Calculated properties

Formula & Space group & System & Functional & Remark & Result & observed \\
\hline
InAl2AsBi2 & P3m1 & - & HSE06 & - & electronic density of states near the Fermi level (within about 0.2 eV) 0.044 states/eV per atom; G$_{VRH}$ 24.82 GPa; Hill Young's modulus E$_H$ 63.45 GPa; C11 82.28 GPa; C12 31.69 GPa; C13 26.16 GPa & - \\
InB3Sb4 & R3m & at 10 GPa & r2SCAN & without LO-TO splitting & highest-frequency Γ mode without LO–TO splitting 666 1/cm & - \\
CdZn$_6$S$_7$ & R3m & - & r2SCAN & - & crystal density 4.254 g/cm³; ⟨d$_{NN}$⟩ 2.342 Å; a-axis length 3.850 Å; c-axis length 66.51 Å; avg. NN distance at the S site (4 neighbors) 2.366 Å & - \\
2H-silicon carbide & P6$_3$mc & +0.8% axial strain in the [1$\bar{1}$00] direction & SCAN & - & volume per atom 10.4 Å³ per atom & unstrained SiC (P63mc): volume = 10.34 Å³/atom (diffraction) \\